Computed values

compound  symmetry  system  method  remark  result  expt.
WMo3Se8  P-6m2  Se_{i}^{0}, supercell size: 36 atoms  PBE+D3(BJ)  -  largest displacement magnitude among host-lattice atoms 1.597 Å  -
Sc3Al2InN6  Cm  -  SevenNet-0 (machine-learned potential)  -  VRH shear modulus G 110.5 GPa; E_VRH 283.3 GPa; ω_max(Γ) of the simulation cell 709.5 cm^-1; enthalpy of mixing ΔH_mix from the Cm end members ScInN2 and ScAlN2 4.995 meV per atom; Hill-averaged Poisson ratio 0.282; longitudinal wave speed cL in a polycrystal 8.542 km/s  -
Hf2SSe3  Pm  -  DFT (LDA)  -  computed minimum direct energy gap 0.614 eV  Hf2SSe3 (alloy, P-3m1): band gap 1.35 eV (300 K, optical absorption edge)
La2O3 (lanthanum oxide)  P-3m1  -  hybrid DFT (HSE06)  -  computed band gap 5.38 eV  band gap 6.0 eV (indirect, approximate)
Ge3Si3N8  P-6  Al_{Ge}, 1 out of 6  DFT-PBEsol  -  lattice constant a 7.859 Å; c 2.991 Å; average distance from the impurity site to the 4 nearest atoms 1.843 Å; relative change in volume per atom 0.340 %  -
Cs4SnPb3Cl12  Im-3m  -  MACE-MPA-0 (machine-learned potential)  doubtful: the cell and its end members may not have kept one structure  enthalpy of mixing ΔH_mix from the Pm-3m end members CsPbCl3 and CsSnCl3 1.422 meV per atom  -
Y4InAlN6  P3m1  C_{N} (site 3 of 6), dopant: C, 16.7%  DFT (LDA)  doubtful: the moment doesn't fit the electron count, so bands are partly filled on this k-mesh  net magnetic moment of the simulation cell (spin only) 0.668 μ_B; largest atomic spin magnetic moment 0.170 μ_B  -
PtMoSe3Te  P3m1  V_{Mo}^{0}, 24-atom supercell, referenced to the pure elements  SevenNet-0 (machine-learned potential)  doubtful: it includes the strain energy of another functional's geometry  formation energy E_f 2.37 eV  -